Simulation summary

TaWVRu [#216]
functional: AM05
atomic volume: 14.8 A^3/atom

cubic BaF2 [#225], uniaxially strained by +1.5% along [110]
functional: LDA
atomic volume: 18.5 A^3/atom
measured: unstrained BaF2 (Fm-3m): volume = 19.86 Å³/atom (diffraction)

GaBAs2 [R3m]
functional: PBE+D4
atomic volume: 18.2 A^3/atom

Sb2GaP2As [I-4m2]
functional: GGA-PBEsol
atomic volume: 25.5 A^3/atom